- InSr3O [Pm-3m]: BEEF-vdW cell volume per atom 29.2 Å3/atom
- strontium orthostannate [Cmce], pressure: 5 GPa: r2SCANh+SOC computed VBM–CBM gap 4.95 eV; vs measured: Sr2SnO4 (Cmce) at ambient pressure: optical gap = 4.6 eV (roughly, at an unstated temperature, by optical absorption)
- Cu3AgIr [Cm]: r²SCAN cell volume per atom 13.3 Å3/atom
- Y2ZrScSn4 [Cm]: vdW-DF-cx cell volume per atom 24.8 Å3/atom
- B3As2Sb [P3m1], biaxially strained by -2.25% in the (10-10) plane, cell otherwise fixed: WC computed VBM–CBM gap 0.58 eV
- InNi3 [P63/mmc], (11-20) biaxial strain, ε = +3%: PET-OMat-S (machine-learned potential) E_strained − E_unstrained 17.04 meV per atom, mean in-plane stress (negative in compression) 6.837 GPa
- As2SSe2 [C2/m]: rVV10 highest Γ-point phonon frequency of the simulation cell 246.2 cm⁻¹
- Nb2Sc5O12 [C2/m]: r²SCAN lowest zone-center optical phonon frequency (negative if imaginary) 100.6 cm⁻¹
- BeZnSe2 [I-42d], under +4.5% shear between [110] and [001]: r²SCAN E_strained − E_unstrained 6.710 meV per atom, stress in shear 2.415 GPa
- Cd2PbS2Te [I-4m2]: LDA cell volume per atom 29.8 Å3/atom
- LaY3Pd4O10 [Pm], +2.4% biaxial strain in the (001) plane: r²SCAN (remark: without LO-TO splitting) ω_max(Γ) 587 cm⁻¹
- Sr3Na3P2Sb [P-62m]: PET-OMat-S (machine-learned potential) cell volume per atom 27.7 Å3/atom
- CuNiLaCa [Amm2], uniaxial [001] strain of -3%: GGA-PBEsol lowest zone-center optical phonon frequency (negative if imaginary) 84.31 cm⁻¹
- ZnZr3 [I4/mmm]: r²SCAN ab-plane ρ × λ 19.62 10⁻¹⁶ Ω m², ρλ product along [001] 24.68 10⁻¹⁶ Ω m²
- CuLi2AsS4 [I-42m]: SCAN+rVV10 conduction-band effective mass 0.42 mₑ
- L12 SnPt3, (001) biaxial strain, ε = -1%: rev-vdW-DF2 DOS within ~0.2 eV of EF 0.320 states/eV per atom, Fermi velocity averaged over the Fermi surface 3.045 10⁵ m/s, E_strained − E_unstrained 2.426 meV per atom, mean in-plane stress (negative in compression) -2.366 GPa
- ZrSe2Br2 [C2/m], -3.6% biaxial strain in the (001) plane, other dimensions held: HSE06+D3 computed minimum direct energy gap 2.083 eV, E_strained − E_unstrained 22.16 meV per atom, mean in-plane stress (negative in compression) -3.684 GPa
- La2S2Se [Immm]: HSEsol computed VBM–CBM gap 2.93 eV
- ZrHfSe4 [C2/m]: r2SCAN+rVV10 (remark: without LO-TO splitting) ω_max(Γ) 242 cm⁻¹
- MgHgTe2 [Amm2]: r²SCAN conduction-band effective mass 0.12 mₑ
- cesium tribromide [R-3m]: MACE-MPA-0 (machine-learned potential) cell volume per atom 42.2 Å3/atom
- Co2YMg2 [I4/mmm]: MS0 computed VBM–CBM gap 0.00 eV
- Pt2Rh2V3Ti [Fmmm]: GGA-PBEsol cell volume per atom 13.8 Å3/atom
- WNbSiC3 [P3m1]: WC (remark: doubtful: it includes the strain energy of another functional's geometry) formation energy 0.23 eV per atom
- GaNb2 [P-62m]: r²SCAN mass density 8.186 g cm⁻³, mean nearest-neighbour (NN) spacing 2.674 Å, lattice parameter a 7.184 Å, lattice parameter c 3.479 Å, average first-shell bond length around the Ga site 2.723 Å
- PdNiIn3 [P3m1]: r²SCAN formation energy -0.37 eV per atom
- C2Cl4S2 [P21/c]: r2SCAN+D3(BJ) (remark: without LO-TO splitting) ω_max(Γ) 835 cm⁻¹
- LiZrIrGe [F-43m]: TM hole effective mass mh* harmonically averaged over directions 0.648 mₑ
- Sn2Ge3SSe4 [R3m]: vdW-DF2 (remark: doubtful: it relaxed to a cell whose proportions differ from the given one's by over 8%) hole effective mass mh* harmonically averaged over directions 0.842 mₑ
- Ag2LiRbTe2 [P-3m1]: HSE formation energy -0.72 eV per atom
- CuCo3Ti4 [Pmmm]: r²SCAN (remark: doubtful) longest Cu bond length in the first coordination shell 2.631 Å
- boron trichloride [P63/m], pressure: 2 GPa: rVV10 cell volume per atom 21.5 Å3/atom; vs measured: BCl3 (P63/m) at ambient pressure: volume = 26.21 Å³/atom (diffraction)